Calculated properties

PBE+D3 gives Al2O3 (space group R3m) (+0.8% uniaxial strain along [0001]) (remark: doubtful) a V/N of 9.2 Å^3/atom. When unstrained Al2O3 (R-3c) is measured, the volume is 8.50 Å³/atom (diffraction). AM05 predicts that Ta4WZr2C7 (space group Cm) has an electronic density of states near the Fermi level (within about 0.4 eV) of 0.290 states/eV per atom. DFT (PBEsol) gives BaAl2SnO6 (barium aluminum tin oxide) (space group R32, rhombohedral) (at 5 GPa) a dilatation ΔV/V of -2.948 %. DFT (PBE) gives VO2(B) (space group C2/m, monoclinic) (+4.5% shear strain between [010] and [100]) a total magnetic moment per atom of 0.33 Bohr magnetons per atom. DFT (r2SCAN) predicts that Pb3ZrSn2O9 (lead zirconium tin oxide) (space group Cmmm, orthorhombic) (on the lattice of Pb3ZrTi2O9) has a mean nearest-neighbour (NN) spacing of 2.150 Å and a mean Sn-site bond distance (CN = 6) of 2.002 Å. PBEsol0 predicts that Na4GeO3 (space group Cc, monoclinic) has a theoretical Eg^dir of 3.665 eV. DFT (PBEsol) predicts that Ti2AlN (space group P63/mmc) (-2% biaxial strain in the (0001) plane) has a V/N of 12.5 Å^3/atom. DFT (r2SCAN) gives ThSb2 (thorium antimonide) (space group P4/nmm, tetragonal) (-0.75% biaxial strain in the (110) plane) a lowest zone-centre optic mode frequency (negative when imaginary) of 48.68 cm-1. DFT (PBE) predicts that a sheet of WS2 (-1% biaxial strain in its plane) has a strain energy Es of 3.478 meV atom⁻¹ and a mean in-plane stress (σxx + σyy)/2 (negative in compression) of -1.837 N/m. DFT (PBE) gives ordered Si0.5Ge0.5 (space group R-3m, rhombohedral) (+2% biaxial strain in the (0001) plane, other dimensions held) a lowest zone-centre optic mode frequency (negative when imaginary) of 86.36 cm-1. GW (G0W0 from PBEsol) gives ordered CuIn0.5Ga0.5O2 (space group P2/m, monoclinic) a theoretical band gap of 1.69 eV. DFT (PBEsol) gives Si2CGe (space group P3m1, trigonal) an electronic density of states near the Fermi level (within about 0.2 eV) of 0.254 states/eV per atom and a mean Fermi velocity ⟨vF⟩ of 5.606 10⁵ m/s.